Calculated properties

With PBEsol, we obtain for Y2AlN3 (yttrium aluminum nitride) [Immm] a bulk elastic modulus of 180 GPa.
Calculations on rhombohedral Sb (uniaxially strained by -2.25% along [1-100]) with PBE yield an atomic volume of 31.6 Å^3/atom. In the lab, unstrained Sb (R-3m) shows a volume of 29.96 Å³/atom (4 K, diffraction).
Calculations on ordered Cd0.5Zn0.5Cl2 [C2/m] (ε_biax = -1.2% in the (100) plane) with HSE06@PBE yield a calculated Eg (direct) of 5.215 eV.
With revPBE, we obtain for TiV3O8 (titanium vanadium oxide) [P2/m] a density of electronic states g(E) within roughly 0.4 eV on either side of the Fermi level of 0.432 states/eV per atom, a spin polarization near the Fermi level of 93.54 % and a maximum spin magnetic moment on a single atom of 1.147 Bohr magnetons.